First-principles data

GaBAs2 in P-4m2, at 12 GPa by DFT (r2SCAN) -> lattice parameter along the a axis 3.535 Å, cell parameter along the c axis 5.210 Å, density 5.875 g/cm^3, average nearest-neighbor distance ⟨d_NN⟩ 2.144 Å, minimum first-shell distance around B 2.086 Å, maximum distance from B to its first-shell neighbors 2.086 Å
Ni-Cu-Ag compound NiCu3Ag2 in P-3m1, +1% uniaxial strain along [0001] by DFT (r2SCAN) -> lattice parameter along the a axis 2.683 Å, cell parameter along the c axis 12.90 Å, density 9.600 g/cm^3, average nearest-neighbor distance ⟨d_NN⟩ 2.579 Å, minimum first-shell distance around Ag 2.683 Å, maximum distance from Ag to its first-shell neighbors 2.744 Å
In5P4As in I-4m2 by DFT (r2SCAN) -> lattice parameter along the a axis 4.207 Å, cell parameter along the c axis 29.70 Å, density 4.883 g/cm^3, average nearest-neighbor distance ⟨d_NN⟩ 2.569 Å
Nb2Ru in P-3m1 by DFT (r2SCAN) -> lattice parameter along the a axis 4.527 Å, cell parameter along the c axis 5.531 Å, density 9.706 g/cm^3, average nearest-neighbor distance ⟨d_NN⟩ 2.748 Å
Pd2AgS3 in P-3m1 by hybrid DFT (HSE06) -> lattice parameter along the a axis 6.985 Å, cell parameter along the c axis 5.309 Å, density 6.173 g/cm^3, average nearest-neighbor distance ⟨d_NN⟩ 2.409 Å, average distance from Pd to its 4 nearest neighbors 2.340 Å
NaCuC2 (sodium copper carbide) in P4/mmm, +1% biaxial strain in the (110) plane by DFT (r2SCAN) -> lattice parameter along the a axis 3.737 Å, cell parameter along the c axis 4.962 Å, density 2.649 g/cm^3, average nearest-neighbor distance ⟨d_NN⟩ 1.763 Å, minimum first-shell distance around C 1.248 Å, maximum distance from C to its first-shell neighbors 1.248 Å; vs experiment: unstrained NaCuC2 (P4/mmm): a = 3.766 Å (X-ray powder diffraction)
Ti6ZnAs2 (titanium zinc arsenide) in P-62m by DFT (r2SCAN) -> lattice parameter along the a axis 6.884 Å, cell parameter along the c axis 3.518 Å, density 5.778 g/cm^3, average nearest-neighbor distance ⟨d_NN⟩ 2.592 Å
Mg2YSi2 in P4/mmm, +0.8% biaxial strain in the (001) plane by DFT (r2SCAN) -> lattice parameter along the a axis 4.206 Å, cell parameter along the c axis 5.772 Å, density 3.150 g/cm^3, average nearest-neighbor distance ⟨d_NN⟩ 2.643 Å, minimum first-shell distance around Y 3.185 Å, maximum distance from Y to its first-shell neighbors 3.185 Å
MgRh5 in R32 by DFT (r2SCAN) -> lattice parameter along the a axis 4.727 Å, cell parameter along the c axis 13.05 Å, density 10.63 g/cm^3, average nearest-neighbor distance ⟨d_NN⟩ 2.652 Å, minimum first-shell distance around Mg 2.688 Å, maximum distance from Mg to its first-shell neighbors 2.729 Å
InGa2As3 (indium gallium arsenide) in Pmm2 by DFT (r2SCAN) -> lattice parameter along the a axis 4.105 Å, lattice constant b 12.34 Å, cell parameter along the c axis 5.818 Å, density 5.396 g/cm^3, average nearest-neighbor distance ⟨d_NN⟩ 2.487 Å
V-Ir-Rh compound VIr2Rh in P4/mmm, +2% biaxial strain in the (110) plane by DFT (r2SCAN) -> lattice parameter along the a axis 3.828 Å, cell parameter along the c axis 3.850 Å, density 15.85 g/cm^3, average nearest-neighbor distance ⟨d_NN⟩ 2.667 Å, minimum first-shell distance around V 2.667 Å, maximum distance from V to its first-shell neighbors 2.747 Å
VW2CN2 in C2, at 10 GPa by DFT (r2SCAN) -> lattice parameter along the a axis 6.196 Å, lattice constant b 4.883 Å, cell parameter along the c axis 3.936 Å, density 13.38 g/cm^3, average nearest-neighbor distance ⟨d_NN⟩ 2.117 Å, minimum first-shell distance around C 2.121 Å